First-principles data

Compound	Space group	System	lab value	Method	Result
Fe2O3	#167	under uniaxial strain of -1% in the [0001] direction	unstrained Fe2O3 (R-3c): volume = 10.06 Å³/atom (diffraction)	MACE-MPA-0 (machine-learned potential)	volume per atom 10.9 Å³/atom
Zr2N2O	#11	starting from the P-1 structure	-	SevenNet-l3i5 (machine-learned potential)	volume per atom 13.1 Å³/atom
AlBNP	#156	-	-	PET-OMat-S (machine-learned potential)	formation energy -0.77 eV atom⁻¹
InGa3N4	#6	under uniaxial strain of +1% in the [010] direction	In0.25Ga0.75N (alloy, wurtzite, P63mc): band gap = 2.71 eV (film, spectroscopic ellipsometry)	SCAN	theoretical Eg (direct) 1.293 eV